DFT results

HSE06 gives monoclinic CoC2N2S2 [C2/m, no. 12] (pressurized to 1.5 GPa) a net magnetization of 0.43 μB per atom.
r²SCAN predicts that tetragonal CdNiSnSe4 [I-4, no. 82] (remark: not the ground state) has a net magnetization of 0.29 μB per atom.
vdW-DF predicts that cubic TiFeCoSi [F-43m, no. 216] (biaxial ε∥ = +1.5%, (001) plane) has a net magnetization of 0.25 μB per atom. As measured, unstrained TiFeCoSi (F-43m) has a saturation moment per atom of 0.3108 μB (magnetometry).
PBEsol+SOC gives tetragonal CrFe2Pd2 [I4/mmm, no. 139] (pressurized to 1.5 GPa) (remark: doubtful: the result may owe much to the strain of another method's geometry) a net magnetization of 0.64 μB per atom.